DFT results

According to HSE, W<sub>3</sub>TaMo<sub>2</sub>Al<sub>2</sub> intermetallic in #25 has a K<sub>0</sub> of 251 GPa.
According to rVV10, the lanthanum tin iodide La<sub>2</sub>SnI<sub>2</sub> in #164 has a K<sub>0</sub> of 24 GPa.
At the rVV10 level, HRhS2 in Pmn21 shows a K<sub>0</sub> of 45 GPa.
At the r²SCAN level, Zr<sub>4</sub>Os intermetallic in #2 shows a K<sub>0</sub> of 115 GPa.
At the rVV10 level, Sb<sub>4</sub>TeSe<sub>3</sub>Br<sub>4</sub> in #156 shows a K<sub>0</sub> of 27 GPa.
At the MEAM (force field) level, Y<sub>3</sub>Pd<sub>2</sub> intermetallic in #127 shows a K<sub>0</sub> of 95 GPa.
At the PET-OMat-S (machine-learned potential) level, Pb<sub>4</sub>S<sub>3</sub>Se in #59 shows a K<sub>0</sub> of 48 GPa.
According to PET-MAD-S 1.6+D3(BJ) (machine-learned potential), lithium selenogallate in #122 has a K<sub>0</sub> of 40 GPa.
According to GGA-PBEsol, Mg<sub>2</sub>Pd<sub>3</sub>Sn<sub>2</sub> intermetallic in #160 has a K<sub>0</sub> of 105 GPa.
According to rVV10, GaAlSe3 in Cmc21 has a K<sub>0</sub> of 38 GPa.
According to PET-OMat-S (machine-learned potential), CoAl in P213 has a K<sub>0</sub> of 158 GPa. Experiment gives CoAl (Pm-3m) a bulk modulus of 162 GPa.
At the HSE level, Nb<sub>2</sub>WRh<sub>3</sub>Al<sub>6</sub> intermetallic in #65 shows a K<sub>0</sub> of 190 GPa.